vdW-DF2 gives Mo2BC (Cmcm) a cell length a of 3.165 Å, a b lattice parameter of 17.861 Å and a c-axis length of 3.116 Å.

AM05 predicts that beta-iron monoboride has a cell length a of 5.287 Å, a b lattice parameter of 2.938 Å and a c-axis length of 3.952 Å. When FeB (Pnma) is measured, a = 5.501, b = 2.948, c = 4.06 Å (powder X-ray diffraction, on the paper's own axes).

PBEsol predicts that olivine-type cadmium orthogermanate (Pnma) has a cell length a of 11.179 Å, a b lattice parameter of 6.572 Å and a c-axis length of 5.213 Å. Measurements on Cd2GeO4 (Pnma) find a = 11.12, b = 6.57, c = 5.19 Å (diffraction, on the paper's own axes).

rVV10 predicts that CsCl-type PdAl has a cell length a of 3.092 Å. Measurements on PdAl (Pm-3m) find a = 3.036 Å (CsCl type, high-temperature form).

revPBE gives LuIr2 (Fd-3m) a cell length a of 7.546 Å. Measurements on it find a = 7.46 Å (diffraction).

revPBE+D3 predicts that K<sub>2</sub>Zn(CN)<sub>4</sub> (potassium tetracyanozincate) (Fd-3m) has a cell length a of 12.678 Å. Experimentally, it has a = 12.54 Å (spinel).

BLYP predicts that rocksalt sodium iodide has a cell length a of 6.663 Å. As measured, it has a = 6.47 Å (298 K).

vdW-DF3-opt2 predicts that matlockite-type strontium fluorochloride has a cell length a of 4.100 Å and a c-axis length of 6.940 Å. As measured, it has a = 4.126 Å (PbFCl type).

BEEF-vdW predicts that A15 V<sub>3</sub>Sn has a cell length a of 4.968 Å. As measured, V3Sn (Pm-3n) has a = 4.96 Å (X-ray diffraction).

rev-vdW-DF2 gives Ca3Al2Si3O12 (Ia-3d) a cell length a of 11.886 Å. Experiment gives it a = 11.851 Å (grossular, synthetic).

vdW-DF-cx gives SrSn<sub>2</sub>Se<sub>4</sub> (Fdd2) (remark: it relaxed far from the starting structure) a cell length a of 20.826 Å, a b lattice parameter of 21.041 Å and a c-axis length of 14.836 Å. Experimentally, it has a = 21.892, b = 21.893, c = 13.547 Å (293 K, diffraction, on the paper's own axes).

r²SCAN+D4 predicts that GdFeO3 (Pnma) has a cell length a of 5.605 Å, a b lattice parameter of 7.640 Å and a c-axis length of 5.321 Å. Experiment gives it a = 5.598, b = 7.671, c = 5.352 Å (295 K, powder XRD, on the paper's own axes).